First-principles data

Sn3TaTeS5Se2 (No. 6) by rev-vdW-DF2 -> formation energy per atom -0.51 eV/atom
Sn3Fe2V (No. 65) by PBEsol -> formation energy per atom -0.03 eV/atom
InGaAl6As6BiSb (Cm) by PBEsol -> formation energy per atom -0.23 eV/atom
Al2HfSr3O9 (No. 164) by rev-vdW-DF2 (remark: doubtful: it includes the strain energy of another functional's geometry) -> formation energy per atom -3.14 eV/atom
GaB4AsP3Sb (No. 1) by HSE06 -> formation energy per atom -0.18 eV/atom
orthorhombic perovskite OsNaO3 by HSE06 (remark: doubtful: it includes the strain energy of another functional's geometry) -> formation energy per atom -1.10 eV/atom
MnCaF6 (No. 225) by PBEsol -> formation energy per atom -2.93 eV/atom
CrGe (P6/mmm) by HSE06 (remark: doubtful: it includes the strain energy of another functional's geometry) -> formation energy per atom 0.48 eV/atom
CuHf4P (No. 124) by optB86b-vdW (remark: doubtful: it includes the strain energy of another functional's geometry) -> formation energy per atom -0.55 eV/atom
Sb4S3SeTe2 (No. 160) by r2SCAN+D3(BJ) -> formation energy per atom -0.22 eV/atom
Cu12PtCo (No. 148) by r2SCAN (remark: not the ground state) -> formation energy per atom 0.00 eV/atom
Ga4SrO7 (No. 15) by MS1 (remark: doubtful: it includes the strain energy of another functional's geometry) -> formation energy per atom -2.19 eV/atom
CuTi4Te8 (No. 216) by AM05 (remark: doubtful: it includes the strain energy of another functional's geometry) -> formation energy per atom -0.58 eV/atom
Al2Si2O7 (P21/c) by HSE06 -> formation energy per atom -2.99 eV/atom; vs lab value: Al2Si2O7 (metakaolinite): formation enthalpy -3341 kJ/mol (298 K)
Sn2BaTe3 (No. 15) by PBEsol -> formation energy per atom -0.73 eV/atom
Cu2Ba2O3 (No. 12) by HSE06 -> formation energy per atom -1.75 eV/atom
Al2CuNiRu (No. 107) by LDA (remark: doubtful: it includes the strain energy of another functional's geometry) -> formation energy per atom -0.50 eV/atom
LaCO (No. 12) by MACE-MPA-0 (machine-learned potential) -> formation energy per atom -2.05 eV/atom; vs lab value: formation enthalpy -1339 kJ/mol for La2O2C2 (CO equilibrium pressure over La2O3 + C)
HgAg2SiS3Te (No. 8) by HSE06 -> formation energy per atom -0.35 eV/atom
TiHf2Se6 (No. 162), 2D sheet, 1-layer slab by rVV10 -> formation energy per atom -1.10 eV/atom
ErCo2Ge2 (I4/mmm) by MACE-MPA-0 (machine-learned potential) -> formation energy per atom -0.60 eV/atom
Al2Au7Mg (No. 139) by vdW-DF3-opt1 (remark: doubtful: it includes the strain energy of another functional's geometry) -> formation energy per atom -0.35 eV/atom
Y2InSn2 (P4/mbm) by LDA (remark: doubtful: it includes the strain energy of another functional's geometry) -> formation energy per atom -0.63 eV/atom
AgAlTe2 (silver aluminium telluride) (No. 31) by r2SCAN -> formation energy per atom -0.36 eV/atom
PtK2TeSe (No. 12) by MS2 (remark: doubtful: it includes the strain energy of another functional's geometry) -> formation energy per atom -0.86 eV/atom
CsK2At3 (P-3m1) by r2SCAN+rVV10 -> formation energy per atom -1.71 eV/atom
RhRu4Ti5 (No. 123) by optB88-vdW (remark: doubtful: it includes the strain energy of another functional's geometry) -> formation energy per atom -0.78 eV/atom
WTl3O3F3 (No. 146) by SCAN+rVV10 (remark: doubtful: it includes the strain energy of another functional's geometry) -> formation energy per atom -2.05 eV/atom
W2TaHfSi4C8 (No. 8) by PBEsol -> formation energy per atom 0.11 eV/atom
Ti2Hf3C5 (No. 71) by MACE-MPA-0 (machine-learned potential) -> formation energy per atom -0.92 eV/atom
Pt4Rb2SeS5 (No. 8) by LDA (remark: doubtful: it includes the strain energy of another functional's geometry) -> formation energy per atom -0.78 eV/atom
MnGeCl4 (No. 12), 2D sheet, 1-layer slab by LDA (remark: doubtful: it includes the strain energy of another functional's geometry) -> formation energy per atom -0.94 eV/atom